{"formula": "La4Mn3ZnSi4B12", "sg": "C222", "xc": "r²SCAN", "atomic volume [Å³ per atom]": 13.6}
{"formula": "Ni2NbSi", "sg": "Pnma", "xc": "r²SCAN", "atomic volume [Å³ per atom]": 12.7}
{"formula": "La2MnIrN4", "sg": "P21/c", "xc": "r²SCAN", "atomic volume [Å³ per atom]": 14.4}
{"formula": "SrCoMoN3", "sg": "P-1", "xc": "r²SCAN", "atomic volume [Å³ per atom]": 14.4}
{"formula": "Y2GaP3", "sg": "R3m", "xc": "r2SCAN+rVV10", "atomic volume [Å³ per atom]": 22.5}
{"formula": "NbGe6", "sg": "P-1", "xc": "r²SCAN", "atomic volume [Å³ per atom]": 20.3}
{"formula": "VSb2Se7", "sg": "C2/m", "xc": "r2SCAN+rVV10", "atomic volume [Å³ per atom]": 24.0}
{"formula": "AgPt2S3", "sg": "P42/mmc", "xc": "r²SCAN", "atomic volume [Å³ per atom]": 19.9}
{"formula": "NaInSe2", "sg": "R-3m", "xc": "r2SCAN+rVV10", "atomic volume [Å³ per atom]": 23.7, "expt.": "volume = 23.79 Å³/atom (diffraction)"}
{"formula": "ZnFeAuSe3", "sg": "Pca21", "xc": "r2SCAN+rVV10", "atomic volume [Å³ per atom]": 23.6}
{"formula": "Ni2CuC2", "sg": "P-3m1", "xc": "r2SCAN+rVV10", "atomic volume [Å³ per atom]": 10.4}
{"formula": "In2Al", "sg": "P21/m", "xc": "r²SCAN", "atomic volume [Å³ per atom]": 23.1}
{"formula": "HfP2", "sg": "P21/m", "xc": "r2SCAN+rVV10", "atomic volume [Å³ per atom]": 16.3}
{"formula": "TiRu3B2", "sg": "Pnma", "xc": "r²SCAN", "atomic volume [Å³ per atom]": 11.2}
{"formula": "BePtSe3", "sg": "R3m", "xc": "r2SCAN+rVV10", "atomic volume [Å³ per atom]": 19.5}
{"formula": "KCd2MnO4(OH)4", "sg": "P-1", "xc": "r²SCAN", "atomic volume [Å³ per atom]": 12.6}
{"formula": "Sr3Ni2H9", "sg": "P-3m1", "xc": "r²SCAN", "atomic volume [Å³ per atom]": 10.8}
{"formula": "LaNiInRuO6", "sg": "P-1", "xc": "r2SCAN+U", "atomic volume [Å³ per atom]": 11.7}
{"formula": "SrC3", "sg": "Pnnm", "xc": "r2SCAN+rVV10", "atomic volume [Å³ per atom]": 14.0}
{"formula": "In2Se3", "sg": "R3m", "case": "spin-unpolarized", "xc": "r2SCAN+rVV10", "atomic volume [Å³ per atom]": 27.3, "expt.": "In2Se3 (R3m): volume = 27.25 Å³/atom (diffraction)"}
{"formula": "FeCoPd14Be16", "sg": "Fm-3m", "xc": "r²SCAN", "atomic volume [Å³ per atom]": 10.8}
{"formula": "Au2Al3Si5", "sg": "P2/c", "xc": "r²SCAN", "atomic volume [Å³ per atom]": 19.2}
{"formula": "Mn2Sc2S5", "sg": "P-4m2", "xc": "r2SCAN+rVV10", "atomic volume [Å³ per atom]": 20.9}
{"formula": "Al2Nb6O11", "sg": "C2/m", "case": "spin-unpolarized", "xc": "r2SCAN+U", "atomic volume [Å³ per atom]": 11.9}